SnNbHTe in R3m by r²SCAN => theoretical density 6.92 g/cc, crystal binding energy relative to isolated atoms 3.76 eV/atom, electronic DOS g(E$_{F}$) 0.306 per eV per atom
SrCaSi$_{2}$N$_{4}$ in I$\bar{4}$, gap: HSE06, wavelength: 589, thickness: 500 by r²SCAN => theoretical Kane energy parameter of the lowest vertical band-to-band transition 0.51 eV
SrIn$_{2}$O$_{4}$ in Fd$\bar{3}$m by r²SCAN => theoretical density 5.96 g/cc, energy relative to the most stable decomposition products 60 meV atom⁻¹, crystal binding energy relative to isolated atoms 4.75 eV/atom
Nb$_{2}$CCl$_{2}$ MXene in P$\bar{3}$m1 by r²SCAN+rVV10 => magnetization M 0.00 Bohr magnetons per atom
SrMg$_{2}$As$_{2}$ in P$\bar{3}$m1 by HSE06, on the structure from r²SCAN+rVV10, of the electrons alone, at long wavelengths => refractive index from the HSE06 hybrid functional 2.736, birefringence at the HSE06 level 0.022
RhNbTe$_{2}$ in Cmce by r²SCAN+rVV10 => theoretical density 7.83 g/cc, energy relative to the most stable decomposition products 57 meV atom⁻¹, crystal binding energy relative to isolated atoms 4.89 eV/atom, electronic DOS g(E$_{F}$) 0.65 per eV per atom
Pb$_{2}$SeI$_{2}$ in P$\bar{3}$m1 by r²SCAN, of the electrons alone, at long wavelengths => n$_{max}$ − n$_{min}$ 0.466, refractive index 2.811
NaInBi$_{2}$ in P4/mmm by r²SCAN => theoretical density 7.98 g/cc, crystal binding energy relative to isolated atoms 2.17 eV/atom, electronic DOS g(E$_{F}$) 0.41 per eV per atom
TeO$_{2}$ in I4$_{1}$/a by r²SCAN+rVV10 => theoretical density 5.38 g/cc, energy relative to the most stable decomposition products 154 meV atom⁻¹, crystal binding energy relative to isolated atoms 3.70 eV/atom; vs experiment: TeO2 (P41212): cohesive energy 3.57 eV per atom (heats of formation); TeO2 (tetragonal 422, P41212): density 5990 kg/m³
TiOI in Pmmn by rev-vdW-DF2 => magnetization M 0.00 Bohr magnetons per atom
AcGaO$_{3}$ in Pm$\bar{3}$m by r²SCAN => shear modulus μ 113 GPa, Young's modulus 283 GPa
Cs2RbAlCl6 in Fm-3m by r²SCAN => magnetization M 0.00 Bohr magnetons per atom
ScOI in Pmmn by DD-r²SCANH with spin-orbit coupling => theoretical band gap E$_{g}$ 3.85 eV
KBaCu$_{4}$As$_{4}$ in Cmmm by r²SCAN+rVV10 => planar-surface α$_{s}$ 56 %, negative of the ratio of the real to the imaginary part of the permittivity at 633 nm 0.00, reflectance (633 nm) 47 %, luminous transmittance in daylight (10 nm film) 33 %, reflectance difference between polarizations at 633 nm 26 points, principal plasma energy ratio ħω_p,mid/ħω_p,max 0.90
Ga$_{3}$Al in Cm by phonons alone in r²SCAN, at 300 K => r2SCAN electron mean free path at 300 K 17.5 nm
scheelite-type SmAsO$_{4}$ by r²SCAN => volume per atom 12.3 A^3/atom
CdI2-type PdTe$_{2}$ by PBEsol, from the Fermi surface => mean intraband plasma frequency 5.67 eV; vs experiment: plasma energy 4.5 eV (roughly, in the basal plane, at a low temperature, from the optical conductivity's spectral weight, on a single crystal)
Cu2BeGeS4 in I-42m by an optimally tuned hybrid (PBE-based) => tuned fraction of short-range exact exchange 25.0 %, mean-square spread of the Wannier orbital chosen for optimal tuning 0.83 Å²
Li2Mg5Hf10N16 in R-3m, wavelength: 633, thickness: 10 by r²SCAN => reflectance difference between polarizations at 633 nm 48 points
Na$_{2}$Zr$_{5}$Se$_{8}$ in C2/m by r²SCAN => theoretical density 5.63 g/cc, energy relative to the most stable decomposition products 92 meV atom⁻¹, crystal binding energy relative to isolated atoms 4.87 eV/atom, electronic DOS g(E$_{F}$) 0.52 per eV per atom
ErAlWO$_{6}$ in P312 by PET-OMat, quasi-harmonic to first order (on a structure that the potential relaxed and DFT didn't) => mean linear thermal expansivity at 300 K calculated with a machine-learned force field (MLFF) 5.6 ×10⁻⁶ K⁻¹, mean linear thermal expansion coefficient from 300 to 1000 K predicted by a machine-learning potential 6.9 ×10⁻⁶ K⁻¹, thermodynamic Grüneisen parameter at 300 K computed with a machine-learned interatomic potential 1.00, linear thermal expansion coefficient along the a axis at 300 K from a machine-learning potential 4.7 ×10⁻⁶ K⁻¹, MLIP-predicted axial thermal expansion coefficient α$_{b}$ at 300 K 4.7 ×10⁻⁶ K⁻¹, thermal expansion coefficient along the c axis at 300 K from a machine-learned potential 7.3 ×10⁻⁶ K⁻¹
Ba$_{3}$FeN$_{3}$ in P6$_{3}$/m by r²SCAN => magnetization M 0.00 Bohr magnetons per atom
BaPdSi in P213 by r²SCAN, from the Fermi surface => mean intraband plasma frequency 2.26 eV
MoTcAlSi$_{2}$ in I4mm by r²SCAN (remark: the magnetic order is undecided) => magnetization M 0.11 Bohr magnetons per atom